First-principles data

Compound  Symmetry  System  Functional  Result  experiment
GeTi₃O₈  #47  same cell size and shape as GeSn₃O₈  GGA-PBE  electron band mass 0.37 mₑ  -
tantalum vanadium oxide (Ta₃VO₁₀)  #6  -  GGA-PBE  computed smallest direct gap 1.535 eV  -
ZrW2  Fd-3m  -  revPBE  average DOS within approximately ±0.2 eV of the Fermi level 0.466 states/eV per atom  -
ordered Ge₀.₅Si₀.₅C  #160  -  GGA-PBEsol  enthalpy of formation 0.08 eV atom⁻¹  -
ordered Zr₀.₅Ti₀.₅Cl₄  #3  +1% equibiaxial strain in (001)  CHGNet 0.3.0+D3(BJ) (machine-learned potential)  elastic strain energy 0.487 meV per atom; mean biaxial stress (tension positive) 0.314 GPa  -
zirconium hafnium oxide (Zr₂HfO₆)  #139  at 1.5 GPa  GGA-PBEsol  computed E_gap 3.43 eV  -
Ru2Ni3Zn  P4/mmm  -  MACE-MPA-0 (machine-learned potential)  elastic stiffness constant C44 134.4 GPa  -
L12 Fe₃Pt  #221  -  GGA-PBEsol  average DOS within approximately ±0.2 eV of the Fermi level 1.155 states/eV per atom; spin polarization near EF -35.28 %; max. atomic spin moment ms 2.520 Bohr magnetons  ordered moment 2.7 μB (for Fe)